Calculated properties

1. orthorhombic CoFe<sub>2</sub>Pt<sub>4</sub>Ni<sub>5</sub> (space group Pmm2, no. 25): MACE-MPA-0 (machine-learned potential) average volume per atom 12.9 Å³ per atom
2. InGaN2 (space group P-4m2), -3% biaxial strain in the (001) plane: DFT (PBEsol) calculated E<sub>g</sub> (direct) 0.297 eV [measured: In0.5Ga0.5N (alloy, wurtzite, P63mc): band gap 1.75 eV (film, 295 K, optical absorption)]
3. ordered Sn<sub>0.75</sub>Ge<sub>0.25</sub>S<sub>2</sub>, two-dimensional structure, uniaxial Δa/a<sub>0</sub> = +3% at fixed transverse dimensions, with a the shortest lattice vector: DFT (r2SCAN) CBM depth below vacuum 5.61 eV
4. tetragonal ordered Ga<sub>0.5</sub>Al<sub>0.5</sub>Sb (space group P-4m2, no. 115), uniaxial [110] strain of +3%, laterally clamped: GW (G₀W₀@PBE) calculated E<sub>g</sub> (direct) 0.564 eV
5. tetragonal CuIn<sub>2</sub>Sn<sub>2</sub> (space group I4/mmm, no. 139): AM05 D(E) averaged from about 0.2 eV below to about 0.2 eV above E<sub>F</sub> 0.419 states/eV per atom
6. M'-type lutetium tantalate: DFT (r2SCAN) directionally averaged hole effective mass (harmonic mean) 2.005 mₑ
7. hexagonal LuNbSe<sub>4</sub> (space group P-6m2, no. 187), (0001)-plane biaxial strain: -0.5%: PBE+rVV10L D(E) averaged from about 0.2 eV below to about 0.2 eV above E<sub>F</sub> 1.038 states/eV per atom
8. orthorhombic MoFe (space group Cmme, no. 67), ε_[100] = +1%, uniaxial: DFT (PBEsol) first-shell Mo bond distance (max.) 3.134 Å, average transverse strain -0.373 %
9. tetragonal ordered PdSi<sub>0.25</sub>Ge<sub>0.75</sub> (space group I4mm, no. 107): MACE-MPA-0 (machine-learned potential) G<sub>VRH</sub> 33.33 GPa, aggregate Young's modulus Y (VRH) 90.94 GPa, C<sub>11</sub> 172.9 GPa, C<sub>12</sub> 57.56 GPa, C<sub>13</sub> 81.19 GPa, C<sub>33</sub> 240.4 GPa
10. GeSiO4 (space group Cmmm), on the lattice of TiSiO4: DFT (r2SCAN) calculated band gap 2.88 eV
11. rhombohedral ScB<sub>3</sub>P<sub>4</sub> (space group R3m, no. 160), under an applied pressure of 3 GPa: BLYP average volume per atom 14.5 Å³ per atom
12. trigonal WMo<sub>3</sub>S<sub>4</sub>Se<sub>4</sub> (space group P3m1, no. 156), ε_[11-20] = -3%, uniaxial: GFN1-xTB (tight binding) (remark: doubtful: it relaxed to a cell whose proportions differ from the given one's by over 8%) strain energy E<sub>s</sub> 8.176 meV atom⁻¹, uniaxial normal stress (compression negative) -4.885 GPa
13. GeSSe, two-dimensional structure, biaxially strained in plane by -1.5%: hybrid DFT (HSE06) (remark: doubtful: the k-mesh, or the interpolation on it, may be too coarse) ionization potential (IP) 5.84 eV
14. tetragonal HfTaC<sub>2</sub> (space group P4/mmm, no. 123), at the lattice parameters of VTaC<sub>2</sub>: SevenNet-l3i5 (machine-learned potential) G<sub>VRH</sub> 226.2 GPa, aggregate Young's modulus Y (VRH) 583.8 GPa, C<sub>11</sub> 736.0 GPa, C<sub>12</sub> 442.7 GPa, C<sub>13</sub> 201.5 GPa, C<sub>33</sub> 1012 GPa [measured: unstrained HfTaC2 (alloy, Fm-3m): Young's modulus 549 GPa (95.7% dense)]
15. monoclinic Sn<sub>3</sub>SO<sub>6</sub> (space group P2<sub>1</sub>/m, no. 11): MACE-MPA-0 (machine-learned potential) (remark: doubtful: it includes the strain energy of another functional's geometry) formation energy -1.48 eV atom⁻¹
16. Sr2CeWS6 (space group P4/mmm): LDA (VWN) (remark: doubtful) maximum atom-resolved spin moment 0.000 μB
17. hexagonal InGe (space group P6<sub>3</sub>/mmc, no. 194): PET-MAD-S 1.6 (machine-learned potential) average volume per atom 24.0 Å³ per atom
18. tetragonal LaCuOSe (lanthanum copper oxyselenide) (space group P4/nmm, no. 129): BLYP calculated E<sub>g</sub> (direct) 1.348 eV [measured: band gap 2.82 eV (tetragonal, direct)]
19. tetragonal TlGaBi<sub>2</sub> (space group P4/mmm, no. 123), at the lattice parameters of TlInBi<sub>2</sub>: SCAN (remark: doubtful) ⟨v<sub>F</sub>⟩ 6.503 10⁵ m/s
20. tetragonal ZrMoRu<sub>2</sub>N<sub>2</sub> (space group P4mm, no. 99): DFT (PBE) formation energy 0.20 eV atom⁻¹
21. tetragonal Ba<sub>2</sub>BiNbO<sub>6</sub> (space group P4/mmm, no. 123): DFT (PBEsol) D(E) averaged from about 0.2 eV below to about 0.2 eV above E<sub>F</sub> 0.133 states/eV per atom
22. rhombohedral RuNi (space group R-3m, no. 166), ε<sub>biax</sub> = +2% in the (0001) plane, all other strains zero: DFT (PBE) D(E) averaged from about 0.2 eV below to about 0.2 eV above E<sub>F</sub> 1.496 states/eV per atom, strain energy E<sub>s</sub> 17.98 meV atom⁻¹, mean in-plane normal stress in the tension-positive convention 11.18 GPa
23. In3P2As (space group Cc), -1% uniaxial strain along [001]: DFT (PBEsol) strain energy E<sub>s</sub> 0.736 meV atom⁻¹, uniaxial normal stress (compression negative) -0.821 GPa
24. trigonal ScIn<sub>3</sub>O<sub>6</sub> (space group P-3m1, no. 164), ε_[11-20] = +1.6%, uniaxial: SevenNet-0+D3(BJ) (machine-learned potential) strain energy E<sub>s</sub> 1.192 meV atom⁻¹, uniaxial normal stress (compression negative) 1.777 GPa
25. trigonal TiCrN<sub>2</sub> (space group P3m1, no. 156), ε_[0001] = +0.75%, uniaxial: DFT (PBE) calculated band gap 0.00 eV
26. monoclinic Ag<sub>2</sub>Nb<sub>8</sub>O<sub>21</sub> (space group C2/m, no. 12): DFT (r2SCAN) conduction-band effective mass 1.66 mₑ
27. MoReSe<sub>4</sub>, two-dimensional structure, at the lattice parameters of MoReS<sub>4</sub>: DFT (PBEsol) work function φ 4.22 eV
28. orthorhombic HfTi<sub>2</sub>TaO<sub>8</sub> (space group Pmmm, no. 47): DFT (PBE) net spin moment 0.05 Bohr magnetons per atom
29. kochkarite (PbBi4Te7) (space group P-3m1), +2.4% uniaxial strain along [11-20]: PET-OMAD-S+D3(BJ) (machine-learned potential) strain energy E<sub>s</sub> 1.403 meV atom⁻¹, uniaxial normal stress (compression negative) 0.617 GPa
30. Hf3S4Se2, sheet, -1% uniaxial strain in its plane, at right angles to a shortest lattice vector: SevenNet-0 (machine-learned potential) strain energy E<sub>s</sub> 0.680 meV atom⁻¹, 2D uniaxial stress σ (positive in tension) -0.557 N/m
31. trigonal ZrMoN<sub>2</sub> (space group P-3m1, no. 164): DFT (r2SCAN) (remark: doubtful: it includes the strain energy of another functional's geometry) formation energy -0.97 eV atom⁻¹
32. tetragonal PtPdNi<sub>2</sub> (space group I-4m2, no. 119): EAM (force field) incompressibility 203 GPa